orthorhombic intermetallic Sc₂AuAl₃ (Pmm2, #25) / MACE-MPA-0 (machine-learned potential) / ΔEf: -0.59 eV/atom
tetragonal intermetallic CaNiSn₃ (I4mm, #107) / hybrid DFT (HSE06) / bulk modulus K: 66 GPa
tetragonal ordered AgCl₀.₇₅Br₀.₂₅ (I4̄2m, #121), uniaxial ε_[001] = +1.5%, ε⊥ = 0 / DFT (r2SCAN) / lowest q = 0 optical phonon frequency ν_opt (minus sign if imaginary): 14.58 cm-1 / mean high-frequency relative permittivity: 3.602 / direction-averaged n(0): 1.898
Ir3Ga2Al (P4/mmm) / DFT (PBEsol) / lowest q = 0 optical phonon frequency ν_opt (minus sign if imaginary): 72.41 cm-1
rutile tin(IV) oxide (P4₂/mnm, #136) / DFT (PBEsol) / volume per atom: 12.2 Å3/atom; vs expt.: volume = 11.91 Å³/atom (diffraction)
orthorhombic calcium gold silver germanide (CaAuAgGe₂) (F222, #22) / hybrid DFT (HSE06) / DOS within ~0.4 eV of EF: 0.260 states/eV per atom
monoclinic magnesium zirconium sulfide (Mg₂ZrS₄) (C2/m, #12) / DFT (PBEsol) / ΔEf: -1.43 eV/atom
tetragonal ordered ZrAl₀.₅In₀.₅ (I4/mmm, #139), in the Zr₂ZnIn lattice / DFT (r2SCAN) / room-temperature resistivity: 19.2 μΩ-cm
monoclinic Sr₆S₅Se (C2/m, #12) / PET-MAD-S 1.6 (machine-learned potential) / bulk modulus K: 52 GPa
tetragonal intermetallic Sr₂Ag (I4/mmm, #139) / DFT (PBEsol) / volume per atom: 35.7 Å3/atom
Ga2SeS (R3m), +0.5% uniaxial strain along [1-100] / HSE06+D3(BJ) / calculated lowest direct bandgap: 2.018 eV / strain energy: 0.183 meV per atom / uniaxial stress σ (positive in tension): 0.527 GPa
rhombohedral NaIrSSe (R3m, #160) / hybrid DFT (HSE06) / ΔEf: -0.60 eV/atom
rhombohedral Zn₂Mg₂SeTe₃ (R3m, #160), [112̄0] axis strained uniaxially by -1% / DFT (r2SCAN) / strain energy: 0.514 meV per atom / uniaxial stress σ (positive in tension): -0.566 GPa
trigonal ordered Sc₀.₅Al₀.₅N (P3m1, #156), [112̄0] axis strained uniaxially by -2.25% / DFT (r2SCAN) / volume per atom: 12.3 Å3/atom
cubic TiTe₂ (titanium(IV) telluride) (Fd3̄m, #227) / BLYP (remark: without LO-TO splitting) / highest Γ-point phonon frequency: 214 cm-1
hexagonal Mn₃Ge, [0001] axis strained uniaxially by -2.25% / HISS / net spin moment: 3.26 μB per atom; vs expt.: unstrained Mn3Ge (D0_22, I4/mmm): saturation moment per atom = 0.23 μB (298 K, composition Mn3.4Ge)
monoclinic calcium arsenide (CaAs₃) (C2/m, #12) / DFT (PBEsol) / ΔEf: -0.58 eV/atom
monoclinic SrCaPb₂TeS₃ (Pm, #6) / r2SCAN+rVV10 / ΔEf: -1.47 eV/atom
trigonal zirconium tungsten molybdenum carbide (ZrW₂Mo₂C₅) (P3m1, #156) / hybrid DFT (HSE06) (remark: doubtful: it includes the strain energy of another functional's geometry) / ΔEf: -0.14 eV/atom
trigonal zinc hafnium nitride (ZnHfN₂) (P3m1, #156) / DFT (PBEsol) / ΔEf: -1.13 eV/atom
orthorhombic ZrPdGeSi (Pmn2₁, #31) / DFT (r2SCAN) / density: 7.466 g/cc / mean distance to the closest neighbouring atom: 2.567 Å / cell parameter a: 3.987 Å / lattice constant b: 6.144 Å / lattice parameter c: 5.418 Å / mean Pd-site bond distance (CN = 7): 2.652 Å
tetragonal intermetallic Hf₈Co₂MgAg (I4/mmm, #139) / DFT (PBEsol) / DOS within ~0.4 eV of EF: 0.711 states/eV per atom / spin polarisation of the electronic states near the Fermi level: -5.75 % / Voigt–Reuss–Hill shear modulus: 54.31 GPa / Hill-averaged Young's modulus: 141.1 GPa / highest Γ-point phonon frequency of the simulation cell: 282.6 cm-1 / alloy formation enthalpy from the P4/mmm parent compounds Hf₄CoAg and Hf₄CoMg: 2.303 meV per atom
MnZnSn2O6 (R3) / rigid-ion Morse (force field) / bulk modulus K: 139 GPa
MgZn3Se4 (P-4m2) / DFT (PBEsol) / ΔEf: -0.80 eV/atom